Simulation summary

With DFT (PBEsol), we obtain for NiLiHf in I4mm (remark: without LO-TO splitting) an ω_max(Γ) of 514 cm-1.
Calculations on LiZr5 in P4/mmm with DFT (PBEsol) (remark: without LO-TO splitting) yield an ω_max(Γ) of 365 cm-1.
Calculations on BiCuO2 in P63/mmc (on the lattice of YCuO2) with PET-OMat-S+D3(BJ) (machine-learned potential) (remark: without LO-TO splitting) yield an ω_max(Γ) of 799 cm-1.
Calculations on kesterite SnZnCu2Se4 (+0.5% (100) biaxial strain) with DFT (r2SCAN) (remark: without LO-TO splitting) yield an ω_max(Γ) of 224 cm-1. Experimentally, unstrained SnZnCu2Se4 (I-4) has a highest zone-centre phonon of 236 cm⁻¹ (powder, Raman).
Calculations on ordered Cd0.5Hg0.5S in R3m with hybrid DFT (HSE06) (remark: without LO-TO splitting) yield an ω_max(Γ) of 294 cm-1.
Calculations on GaMg3La4 in R-3m (under 3 GPa pressure) with hybrid DFT (HSE06) (remark: without LO-TO splitting) yield an ω_max(Γ) of 222 cm-1.
With DFT (PBEsol), we obtain for PdWHf2 in P4/mmm (+4.5% axial strain along [110] at fixed cross-section) (remark: without LO-TO splitting) an ω_max(Γ) of 160 cm-1.
Calculations on ZrBaS3 in R-3c with r²SCAN+D3(BJ)-ATM (remark: without LO-TO splitting) yield an ω_max(Γ) of 440 cm-1.
Calculations on Mo2ScInO8 in P-3m1 with PET-MAD-S 1.6 (machine-learned potential) (remark: without LO-TO splitting) yield an ω_max(Γ) of 943 cm-1.
With DFT (PBEsol), we obtain for GaTiLaGe2 in I-4m2 (remark: without LO-TO splitting) an ω_max(Γ) of 270 cm-1.
With hybrid DFT (HSE06), we obtain for Ga2V2Y in I4/mmm (remark: without LO-TO splitting) an ω_max(Γ) of 272 cm-1.
With hybrid DFT (HSE06), we obtain for Al2In2NAs3 in Amm2 (remark: without LO-TO splitting) an ω_max(Γ) of 598 cm-1.